Computed values

BaIn₂O₄ (P2₁/m), Si-for-In substitution (site 1 of 2), substitution level 1/8 / HSE / calculated widest gap near the Fermi level: 3.107 eV / calculated gap between filled and empty levels: 0.000 eV [expt.: undoped BaIn2O4 (monoclinic, P21/c): band gap = 2.8 eV (powder, diffuse reflectance)]
magnesium ditelluride (Pnnm), (010) facet, 10.6-Å-thick slab / HISS+SOC / calculated smallest direct gap: 1.645 eV
Ga₂SeS (R3m), nanosheet, layer number N = 1 / r2SCAN+D3(BJ) / mean electron mass: 0.46 electron masses
Pd₃V₂S₈, nanosheet / r²SCAN / ionization potential: 7.18 eV
HfZrSe₆ (P-1) / MS1 (remark: doubtful: it includes the strain energy of another functional's geometry) / energy of formation: -1.08 eV per atom
Cr₂Ga₂Se₅S (Cm) / r2SCAN+rVV10 / hole mass (harmonic mean over directions): 0.586 m_e / largest spin moment on one atom: 3.130 μB / energy of mixing from CrGaSe3 and CrGaS3 in the Cmc21 structure: 5.095 meV/atom
Sr₅Cu₃ (Fmmm), neutral Sr vacancy (4-fold site), 32-atom supercell, Cu-rich conditions / r2SCAN+SOC (remark: doubtful: it includes the strain energy of another functional's geometry) / defect formation energy: 0.44 eV
Pt₇Cu (Fm-3m), Pd-for-Cu substitution, substitution level 1/4 / HSE / density of states within about 0.4 eV of the Fermi level: 0.943 states/eV per atom
SnGe4Si7 (P3m1), neutral Sn interstitial, 36-atom cell, from the pure elements / mBEEF (remark: doubtful: it includes the strain energy of another functional's geometry) / defect formation energy: 3.48 eV
ZnInF₅ (C2/c), neutral F vacancy (site 3 of 3), 28-atom cell, chemical potentials of the pure elements / SevenNet-0 (machine-learned potential) / defect formation energy: 3.29 eV
La₅Si₂Sb (Fmmm), neutral Sb vacancy, supercell of 32 atoms / r2SCAN+SOC (remark: doubtful: the cells may differ in a second way, such as a distortion that only some of them made, so their differences needn't come from the stated change) / density of states within about 0.4 eV of the Fermi level: 1.131 states/eV per atom
cubic barium disilicide, Na-for-Si substitution, substitution level 1/16 / HSE (remark: doubtful: it includes the strain energy of another functional's geometry) / substitution energy: 1.26 eV
RbK₃Na₂As₂ (P3m1), (11-20) facet, 13.3-Å-thick slab / r²SCAN / surface energy: 0.35 J/m²
Co₂ZrGe₂ (Fmmm) / HSE / calculated band gap: 0.00 eV
La5Se4S (I4/mmm), (110) surface, 6.0 Å film / LDA (remark: doubtful: it includes the strain energy of another functional's geometry) / surface energy: 0.65 J/m²
rock-salt CdTe (Fm-3m) / r²SCAN (remark: doubtful: two programs disagree under PBEsol) / extinction coefficient at 193 nm: 1.401
Sn₃GeSSe₇ (Cm), Te-for-Se substitution (site 6 of 7), substitution level 1/21 / HSE06+D3(BJ) / substitution energy: 0.62 eV
BiRhO₃ (Pnma) / HSE / calculated smallest direct gap: 2.009 eV
tantalum disilicide (P3₁12), Sn-for-Si substitution, substitution level 1/18 / LAK (remark: doubtful: it includes the strain energy of another functional's geometry) / substitution energy: 1.97 eV
RePtFe₂ (C2/m) / HSE (remark: not the ground state; doubtful: it includes the strain energy of another functional's geometry) / energy of formation: 0.24 eV per atom
FeCoPtNi (I-4m2), (100) facet, 5.5-Å-thick slab / HSE (remark: doubtful: the cells may be in different spin or electronic states, so their differences needn't come from the stated change) / density of states within about 0.2 eV of the Fermi level: 0.272 states/eV per atom / spin polarisation near the Fermi level: -0.51 %
BaBiS₂F (P4/nmm), (100) facet, 4.2-Å-thick slab / HISS+SOC / calculated band gap: 2.47 eV
Ca4IrO6 (R-3c), Ga substituting for Ir, 1 in 4 / HSE / calculated widest gap near the Fermi level: 1.889 eV / calculated gap between filled and empty levels: 0.276 eV / net spin moment of the cell: 4 μB / largest spin moment on one atom: 0.939 μB
Y₂Pt₂Sn (P4/mbm), (100) facet, 7.6-Å-thick slab / r²SCAN / mean distance to the nearest neighbour: 2.880 Å / distance between the film's outermost nuclei: 6.027 Å / shortest distance between two atoms: 2.844 Å
BaTeI (C2/m) / DD-r2SCANH / calculated widest gap near the Fermi level: 2.477 eV / calculated gap between filled and empty levels: 2.477 eV
BaCo₃NiO₈ (R-3m), Ir-for-Ni substitution, substitution level 1/4 / r²SCAN / lattice constant a: 5.636 Å / lattice constant c: 18.70 Å / mean distance from the doped site to its 6 nearest neighbours: 1.973 Å / change in volume per atom: 1.778 %
KTlS (P2₁/m), (100) facet, 16.7-Å-thick slab / SevenNet-0 (machine-learned potential) / surface energy: 0.09 J/m²
Hf₃Zr₂S₈Te₂ (Cm) / r2SCAN+D3(BJ) / energy of formation: -1.70 eV per atom
MgTa₃Fe₈ (P3m1) / r2SCAN+rVV10 / density of states within about 0.4 eV of the Fermi level: 0.701 states/eV per atom / spin polarisation near the Fermi level: 12.35 % / largest spin moment on one atom: 2.497 μB
Ta₂Mo₂S₃Se₅ (P3m1), neutral Ta antisite on the Mo site (site 2 of 2), supercell of 36 atoms / optB88-vdW / density of states within about 0.4 eV of the Fermi level: 0.482 states/eV per atom
NbMo₃Se₆Te₂ (P1), Cl-for-Se substitution (site 1 of 6), substitution level 1/12 / rVV10 (remark: doubtful: it relaxed to a cell whose proportions differ from the given one's by over 8%) / density of states within about 0.4 eV of the Fermi level: 0.554 states/eV per atom
TaAlCo₂Cu₂ (Imm2) / r²SCAN (remark: doubtful: the cell and its end members may not have kept one structure) / energy of mixing from TaAlCo4 and TaAlCu4 in the F-43m structure: -10.52 meV/atom